When Ti5S2Se6Te2 (P3m1) (+1% biaxial strain in the (0001) plane) is calculated with rVV10, the density of states within about 0.4 eV of the Fermi level is 0.498 states/eV per atom, the energy relative to the unstrained cell is 1.735 meV/atom and the mean in-plane stress, positive in tension is 1.149 GPa. When Ba₂Tl₂O₅ (Ima2, #46) ((001) biaxial strain, ε = -2.4%) is calculated with HSE06 hybrid DFT, the volume is 17.6 Å³/atom. When unstrained Ba2Tl2O5 (Pnma) is measured, the volume is 18.17 Å³/atom (diffraction). We ran mTASK on GeS2 (I-42d) and found that its theoretical smallest direct gap is 4.066 eV. When Hf₂VN₃ (Immm, #71) is calculated with r2SCAN meta-GGA, the formation energy is -1.71 eV/atom. We ran WC on MgHg₃S₄ (I4̄2m, #121) (remark: doubtful: the gap is so narrow that the bands may be inverted) and found that its mean electron effective mass is 0.05 m_e. When MgTlBiCl6 (P312) is calculated with r2SCAN meta-GGA, the formation energy is -1.51 eV/atom. When MgHf₂Au₃ (P4/mmm, #123) (at a pressure of 2.5 GPa) is calculated with r2SCAN meta-GGA, the change in volume is -2.047 %. When LiNi3 (Pm-3m) is calculated with r2SCAN meta-GGA, the density of states within about 0.4 eV of the Fermi level is 0.885 states/eV per atom, the spin polarisation near the Fermi level is -59.36 %, the highest zone-centre vibration of the computed cell is 485.6 cm⁻¹ and the largest spin moment on one atom is 0.597 μB.